First-principles data

Q: What does r2SCAN+D4 give for SbSeCl (P-3) (without spin polarization)?
A: The mean atomic volume is 28.9 Å³ per atom.

Q: What does r2SCAN+U+rVV10 give for CuPd(HCO3)(NO3)3 (P21)?
A: The E_form is -0.62 eV atom⁻¹.

Q: What does DFT (r2SCAN) give for a (100)-oriented surface of perovskite calcium titanate (Pnma)?
A: The VBM depth below vacuum is 6.41 eV.

Q: What does r2SCAN+U give for Ni16VSi7O32 (P-43m) (remark: the magnetic order is undecided)?
A: The net magnetization is 0.02 μB/atom.

Q: What does DFT (r2SCAN) give for WC-type ZrSe (P-6m2)?
A: The E_form is -1.55 eV atom⁻¹.

Task: estimate the r2SCAN+rVV10 result for interstitial Ag in Cd30SnSe16S16 (Cm) (remark: may include the filling of a band).
Answer: Ag–host binding energy for a single guest atom 0.04 eV

Q: What does DFT (r2SCAN) give for Mg2ScSbO6 (R-3)?
A: The mean atomic volume is 11.4 Å³ per atom.

Q: What does DFT (r2SCAN) give for CoCuZnGa (F-43m)?
A: The shear modulus is 60 GPa and the tensile modulus is 157 GPa.

Task: estimate the DFT (r2SCAN) result for a (10-1)-oriented surface of SrLaZnNbO6 (P21).
Answer: surface energy per unit area 1.19 J m⁻²

In experiments on Sn2(BF4)F3 (P21/c), the volume is 16.80 Å³/atom (diffraction).
Task: estimate the r2SCAN+rVV10 result for Sn2(BF4)F3 (Pnma) (no spin).
Answer: mean atomic volume 15.2 Å³ per atom

Task: estimate the r2SCAN (on a learned potential's structures, which DFT didn't relax again where its forces were small, with any size correction from that potential's own relaxations) result for Bi2O3 (bismuth oxide) (P-1) (ion: O, by: vacancy, directions: 1).
Answer: O vacancy migration barrier along the lowest-energy path 0.74 eV

Q: What does hybrid DFT (HSE06) give for MgZnGeO4 (P4122)?
A: The calculated smallest direct band-gap energy E_g,dir is 4.84 eV, the calculated band-gap energy (incl. SOC) is 4.73 eV, the density ρ is 5.23 g/cc and the formation energy with respect to competing phases is -6 meV per atom.

Q: What does r2SCANh give for scheelite-type calcium tungstate?
A: The calculated VBM–CBM gap is 5.53 eV.

Task: estimate the DFT (r2SCAN) result for Sc3Hg2N2 (R-3m).
Answer: area-averaged γ of the equilibrium crystal shape (ECS) 1.04 J m⁻², area fraction of the dominant facet family in the Wulff shape 39 %, degree of flatness of the equilibrium particle shape 1.12, elongation of the equilibrium morphology 1 and E_form (5 nm NP) -1.236 eV atom⁻¹

Task: estimate the DFT (r2SCAN) result for MgNb8C6As4 (P2/m).
Answer: shear modulus 63 GPa and tensile modulus 166 GPa

Task: estimate the r2SCAN+rVV10 result for the (010) surface of Cs2PtAu2 (Cmce).
Answer: vacuum work function 1.60 eV